Simulation summary

[r²SCAN+rVV10] WZrSi₂ [P-6m2]: volume = 17 Å³ per atom
[MACE-MPA-0 (machine-learned potential)] SnGaSrH [P3m1], (0001)-plane biaxial strain: +0.8%: volume = 22 Å³ per atom [measured: unstrained SnGaSrH (P3m1): volume 22.59 Å³/atom (diffraction)]
[PBEsol] GaTi₂ [P6₃/mmc], (0001)-plane biaxial strain: -4.5%: volume = 15 Å³ per atom [measured: unstrained GaTi2 (P63/mmc): volume 16.15 Å³/atom (diffraction)]
[GFN1-xTB (tight binding)] CuAu-ordered AlGaAs₂, (110)-plane biaxial strain: -1.2%: volume = 23 Å³ per atom
[EAM (force field)] Ag [Fm-3m], at 10 GPa: volume = 16 Å³ per atom [measured: Ag (Fm-3m) at ambient pressure: volume 17.06 Å³/atom (diffraction)]
[PBEsol] fluorite-type PtSn2 [Fm-3m], +1.5% uniaxial strain along [111]: volume = 23 Å³ per atom [measured: unstrained PtSn2 (Fm-3m): volume 22.19 Å³/atom (diffraction)]
[PET-MAD-S 1.6 (machine-learned potential)] CuAgIrAl [P3m1]: volume = 14 Å³ per atom
[PET-OMat-S (machine-learned potential)] TiSi₂C₃ [P3m1], (0001)-plane biaxial strain: -1.5%: volume = 11 Å³ per atom
[PBEsol] gamma-AlTi: volume = 16 Å³ per atom
[PBE+D3] NaCl-type LiI, (001)-plane biaxial strain: +1.5%: volume = 27 Å³ per atom [measured: unstrained LiI (Fm-3m): volume 27.00 Å³/atom (diffraction)]
[r2SCAN] AlBNAs [R3m]: volume = 12 Å³ per atom
[PBEsol] AlCuTi₂ [P4/mmm]: volume = 15 Å³ per atom
[PBEsol] Mo₃W [P4/mmm]: volume = 15 Å³ per atom
[MACE-MPA-0 (machine-learned potential)] ZnGeN₂ [R-3m], (0001)-plane biaxial strain: +1%: volume = 10 Å³ per atom [measured: unstrained ZnGeN2 (Pna21): volume 11.40 Å³/atom (diffraction)]
[PBE] rock-salt TiC [Fm-3m]: volume = 10 Å³ per atom [measured: volume 10.13 Å³/atom (diffraction)]
[PBEsol] In₃Lu [Pm-3m]: volume = 23 Å³ per atom [measured: volume 23.59 Å³/atom (diffraction)]